Calculated properties

| Crystal | Symmetry | System | Theory | Result | observed |
|---|---|---|---|---|---|
| Ba2TlO3Br | P4/nmm, No. 129 | - | HSE06 | theoretical smallest direct gap 2.182 eV; hole mass (harmonic mean over directions) 0.691 m_e | - |
| LiAlSe2 | I-42d, No. 122 | - | RS-DDH | theoretical smallest direct gap 4.470 eV | LiAlSe2 (Pna21): band gap = 3.6 eV (powder, optical band gap) |
| Y5InN6 | P2/m | +2.4% biaxial strain in the (010) plane, other dimensions held | HSE06 | theoretical smallest direct gap 1.609 eV; energy relative to the unstrained cell 20.31 meV/atom; mean in-plane stress, positive in tension 9.053 GPa | - |
| LaVO4 | I41/a, No. 88 | started as C2/c | HSE06 | theoretical smallest direct gap 4.733 eV | - |
| Mg4TaNbN6 | Cm, No. 8 | - | HSE06 | theoretical smallest direct gap 4.121 eV | - |
| Zn7Se5Te2 | R3m, No. 160 | - | r²SCAN+D4 | theoretical smallest direct gap 1.023 eV | - |
| CsIn4Br5 | I4/m, No. 87 | - | HISS+SOC | theoretical smallest direct gap 2.782 eV | - |
| HfNH | F-43m, No. 216 | - | r2SCAN | theoretical smallest direct gap 2.687 eV | - |
| Li2PtS2 | Cmc21 | - | evGW0@PBEsol | theoretical smallest direct gap 2.633 eV | - |
| PoGa2S4 | I4/m, No. 87 | - | RS-DDH | theoretical smallest direct gap 2.983 eV | - |
| Ti2SnGeO8 | Cmmm, No. 65 | - | PBEsol | theoretical smallest direct gap 1.468 eV | - |
| spinel CdIn2O4 | - | - | M05 | theoretical smallest direct gap 3.677 eV | - |